At the r²SCAN+rVV10 level, CsYbGaTe₃ (Cmcm) shows a volume per atom of 37 A^3/atom.
At the r²SCAN+U level, CsNi(SeO4)2 (R-3) shows a volume per atom of 16 A^3/atom.
At the r²SCAN+rVV10 level, ordered Ba₀.₅Sr₀.₅S (P6₃/mmc) shows a volume per atom of 30 A^3/atom.
At the r²SCAN+rVV10 level, TlIn₂UCl₈ (P2/m) shows a volume per atom of 32 A^3/atom.
According to r²SCAN+rVV10, In₂UBr₄F₂ (C2/m) has a volume per atom of 28 A^3/atom.
At the r²SCAN+rVV10 level, C₂H₂AgClN₂S₂ (P2₁2₁2₁) shows a volume per atom of 15 A^3/atom. In the lab, C2H2AgClN2S2 (P212121) shows a volume of 15.69 Å³/atom (294 K, diffraction).
At the DFT-r2SCAN level, CaSc₃Pt₄ (P4/mmm) shows a volume per atom of 19 A^3/atom.
According to r²SCAN+rVV10, La₆Bi₅Se (C2/m) has a volume per atom of 35 A^3/atom.
At the DFT-r2SCAN level, La₂NiRhB₂N₂ (P4̄m2) shows a volume per atom of 13 A^3/atom.
At the DFT-r2SCAN level, Mg₆Rh (Cmcm) shows a volume per atom of 20 A^3/atom.
At the DFT-r2SCAN level, SmIr₂Si₂ (P4/nmm) shows a volume per atom of 17 A^3/atom.
According to r²SCAN+rVV10, Y₆BiAs₄ (Cmcm) has a volume per atom of 26 A^3/atom.